Computed values

DFT-HSE06 predicts that C3 Li3 Mg1 Na1 O9 (Pm, #6) has a formation enthalpy of -1.95 eV per atom.
r2SCAN+U gives iron dioxide (FeO2) (Pa-3, #205) a formation enthalpy of -1.09 eV per atom.
r2SCAN+U+V (U and V by linear response) predicts that Li1 Mn2 P2 Rb1 (P4/nmm, #129) (element: Mn) has a maximum local magnetic moment (r2SCAN+U+V) of 4.30 μ_B.
r2SCAN+rVV10 predicts that Rb2 Se5 Sn1 Y2 (P21/m, #11) has a calculated density of 4.50 g cm⁻³, a signed distance to the hull of all other phases (positive above) of 43 meV per atom and a cohesive energy per atom of 4.42 eV per atom.
r2SCAN+rVV10 gives Ga4 S5 Se1 (P1, #1) an atomic volume of 21.8 A^3/atom.
r2SCAN+U gives Mn1 O6 V1 W1 (P42nm, #102) a calculated density of 6.56 g cm⁻³ and a signed distance to the hull of all other phases (positive above) of 53 meV per atom.
HSEsol gives BaY2Se4 (Pm) a net magnetization of 0.00 μB/atom.
DFT-HSE06 gives CuInTe2 (I-42d) a formation enthalpy of -0.43 eV per atom. Experimentally, it has a formation enthalpy of -107.1 kJ/mol.
r2SCAN+rVV10 gives NaH2PO4 (Fdd2) a calculated density of 2.60 g cm⁻³, a signed distance to the hull of all other phases (positive above) of -7 meV per atom and a cohesive energy per atom of 4.55 eV per atom. When NaH2PO4 (P21/c) is measured, the density is 2.36 g/cm³.
r2SCANh predicts that In1 O2 Rb1 (R-3m, #166) has a net magnetization of 0.00 μB/atom.
DFT-PBE gives chalcopyrite CuInS2 (I-42d) a formation enthalpy of -0.49 eV per atom. Experiment gives it a formation enthalpy of -222 kJ/mol (give or take 0.034, from 902 to 1,110 K, by Knudsen-cell mass spectrometry).
DFT-r2SCAN predicts that MgCu4Si (F-43m) has a bulk modulus of 124 GPa.
r2SCAN+rVV10 gives Mn4 Rh3 Te4 (P-43m, #215) a calculated density of 7.79 g cm⁻³, a cohesive energy per atom of 4.19 eV per atom and a N(EF) of 0.37 per eV per atom.
DFT-PBE gives Co2ZrIn (Fm-3m) a shear modulus of 72.3 GPa and a Young's modulus E of 187 GPa.
DFT-r2SCAN gives rhodium tetrafluoride (RhF4) (Fdd2, #43) a calculated density of 4.73 g cm⁻³ and a cohesive energy per atom of 3.44 eV per atom.
r2SCAN+rVV10 with independent particles and HSE06's gap, where absorption reaches 1 per μm predicts that Br3 Cl1 Zr2 (Pm, #6) (gap: HSE06, wavelength: 589, thickness: 500) (remark: by direct transitions alone, 0.52 eV above the indirect gap) has a photon energy at α = 1 × 10⁴ cm⁻¹ of 1.11 eV.